{"compound": "Co₅Re₃", "space_group": "Pmm2", "system": "-2.4% isotropic strain within the (010) plane", "method": "PET-OMat-S (machine-learned potential)", "energy relative to the unstrained cell [meV/atom]": 22.53, "mean in-plane stress, positive in tension [GPa]": -12.81}
{"compound": "alpha-MoO3", "space_group": "Pnma", "method": "PBE0@PBE", "calculated band gap [eV]": 4.0, "lab value": "band gap = 3.1 eV (α)"}
{"compound": "Ga₂PSb", "space_group": "R3m", "method": "r2SCAN+D3(BJ)", "remark": "doubtful: it includes the strain energy of another functional's geometry", "formation energy [eV per atom]": -0.3}
{"compound": "Bi₂MnTe₄", "space_group": "R-3m", "system": "-3% isotropic strain within the (0001) plane", "method": "rev-vdW-DF2", "lattice constant a [Å]": 4.189, "lattice constant c [Å]": 42.30, "density [g/cm³]": 7.622, "mean distance to the nearest neighbour [Å]": 2.966, "shortest distance from Bi to its first shell of neighbours [Å]": 3.036, "longest distance from Bi to its first shell of neighbours [Å]": 3.280, "lab value": "unstrained Bi2MnTe4 (R-3m): a = 4.328, c = 40.912 Å (single crystal, single-crystal X-ray diffraction)"}
{"compound": "MnRh2O4", "space_group": "Fd-3m", "system": "+4.5% shear strain between [001] and [110]", "method": "DFT-PBE", "remark": "doubtful", "hole mass (harmonic mean over directions) [m_e]": 2.224}
{"compound": "Ga₂V", "space_group": "P6₂22", "method": "revTPSS", "calculated band gap [eV]": 0.0}
{"compound": "PbFeNb2O7", "space_group": "Cmc21", "method": "PBE+U", "formation energy [eV per atom]": -2.5}
{"compound": "Cu₃Ni₂", "space_group": "C2/m", "system": "-1% isotropic strain within the (001) plane", "method": "DFT-PBE", "lattice constant a [Å]": 7.886, "lattice constant b [Å]": 3.559, "lattice constant c [Å]": 5.620, "density [g/cm³]": 8.976, "mean distance to the nearest neighbour [Å]": 2.499, "shortest distance from Cu to its first shell of neighbours [Å]": 2.504}